| Crystal | Symmetry | System | expt. | Functional | Remark | Average volume per atom [A^3/atom] |
|---|---|---|---|---|---|---|
| Al₃GaBP₅ | Cm | - | - | r2SCAN | - | 18.5 |
| Cs₂Cu₂Cd₂Se₃S | Cm | - | - | PBEsol | - | 27.9 |
| CdSn₅Te₆ | C2/m | (001) plane strained biaxially by +2% | - | PBEsol | - | 30.9 |
| CaAgSn₂ | P4/nmm | - | - | PET-MAD-S 1.6 (machine-learned potential) | - | 24.9 |
| Co₂Ag₂Ir₃ | Cm | (001) plane strained biaxially by +0.8% | - | PBEsol | - | 13.9 |
| HfAgF₆ | P4/mmm | P4/mmm site ordering, fraction of unlike pairs = 67% | - | PET-OMAD-S (machine-learned potential) | - | 18.4 |
| KAu₂P | I4̄2d | - | - | TPSS | doubtful | 31.5 |
| Cu₂BiSbS₂Cl₄ | Amm2 | - | - | r2SCAN | - | 21.9 |
| Ti3Sn | Cmcm | at 8 GPa | - | HISS | - | 16.5 |
| Cu2AlIn5P4S4 | I-42m | - | - | r2SCAN | - | 22.7 |
| Ca₅Bi₂O₂ | P4/mmm | (001) plane strained biaxially by +2.4% | - | r2SCAN | - | 25.1 |
| GeSi₂ | P3̄m1 | (0001) plane strained biaxially by +1.2% | - | HSE06 | - | 21.3 |
| Fe₁₄CoCd | Cmmm | (001) plane strained biaxially by +1.2% | - | r2SCAN | - | 12.4 |
| HfNb₂MoC₄ | C2/m | uniaxial strain ∥ [001]: +0.75% | - | PET-MAD-S 1.6 (machine-learned potential) | - | 11.3 |
| AuAgIn₂ | P3m1 | at 3 GPa | - | MACE-MPA-0 (machine-learned potential) | doubtful: it relaxed to a cell whose proportions differ from the given one's by over 8% | 21.0 |
| A15 Ti₃Ir | Pm3̄n | uniaxial strain ∥ [110]: +0.75% | unstrained Ti3Ir (Pm-3n): volume = 15.71 Å³/atom (diffraction) | PBEsol | - | 15.2 |
| Cs2ZnSi | Cmcm | -2% biaxial strain in the (001) plane | - | PBEsol | - | 35.2 |
| ZnIn₂GeO₆ | P4/mmm | - | - | r2SCAN | - | 10.9 |
| LaAu₂CdGa₂ | P3̄m1 | - | - | PBEsol | - | 20.5 |
| MgCd2HgS4 | I-42m | +1.6% uniaxial strain along [100] | - | PBEsol | - | 24.4 |
| Zr₃TaSn₂ | P3̄m1 | - | - | r2SCAN | - | 21.3 |
| Sr₄In₃AuN₄ | I4mm | - | - | r2SCAN | - | 20.1 |
| Sc₄RuFe | I422 | at 4 GPa | - | PBEsol | - | 17.9 |
| VCd₃ | Pm3̄m | uniaxial strain ∥ [110]: -1% | - | BEEF-vdW | not the ground state | 20.9 |
| MgCd₂Zn₂O₅ | P1 | (001) plane strained biaxially by -1% | - | SevenNet-0 (machine-learned potential) | - | 14.0 |
| Li2CdSiS2Se2 | Cc | -0.75% biaxial strain in the (001) plane | - | PBEsol | - | 21.5 |
| rhombohedral BiAlO₃ | - | (101̄0) plane strained biaxially by +1% | - | r2SCAN | - | 11.2 |
| CrRu₂ZnN | P4/mmm | - | - | r2SCAN | - | 12.4 |
| CsCrAs₂S₇ | C2 | - | - | SevenNet-l3i5 (machine-learned potential) | not the ground state | 29.8 |
| Sn₂Pb₇Si | Cm | - | - | PET-OMAD-S (machine-learned potential) | - | 37.4 |
| CrB-type ScSi | - | at 4 GPa | - | CHGNet 0.3.0 (machine-learned potential) | - | 17.4 |
| Ti5Ir3 | Im-3m | - | - | HSE12s | - | 14.7 |